Task: estimate the GGA-PBEsol result for cubic Cs2SiF6 (Fm-3m) (uniaxially strained by +2% along [111]).
Answer: a-axis lattice constant 8.874 Å, calculated density 3.879 g/cc, mean nearest-neighbour (NN) spacing 2.030 Å, shortest F–neighbor distance in the first coordination shell 1.708 Å, maximum distance from F to its first-shell neighbors 1.708 Å and ⟨ε⊥⟩ -0.622 %
Experiment gives unstrained Cs2SiF6 (Fm-3m) a = 8.864 Å (single crystal, 200 K, single-crystal X-ray diffraction).

Task: estimate the GGA-PBEsol result for TaNbCo4 (F-43m).
Answer: a-axis lattice constant 6.653 Å, calculated density 11.49 g/cc, mean nearest-neighbour (NN) spacing 2.485 Å, shortest Nb–neighbor distance in the first coordination shell 2.759 Å and maximum distance from Nb to its first-shell neighbors 2.881 Å

Task: estimate the GGA-PBEsol result for tetragonal VSi5C6 (P-4m2) (at a pressure of 5 GPa).
Answer: a-axis lattice constant 3.068 Å, unit-cell edge length c 13.10 Å, calculated density 3.549 g/cc, mean nearest-neighbour (NN) spacing 1.875 Å, shortest V–neighbor distance in the first coordination shell 1.918 Å and maximum distance from V to its first-shell neighbors 1.918 Å

Q: What does GGA-PBE give for trigonal CSi3 (P3m1) (uniaxially strained by +0.5% along [0001])?
A: The a-axis lattice constant is 3.406 Å, the unit-cell edge length c is 5.931 Å, the calculated density is 2.682 g/cc, the mean nearest-neighbour (NN) spacing is 2.037 Å, the shortest Si–neighbor distance in the first coordination shell is 1.930 Å and the maximum distance from Si to its first-shell neighbors is 2.370 Å.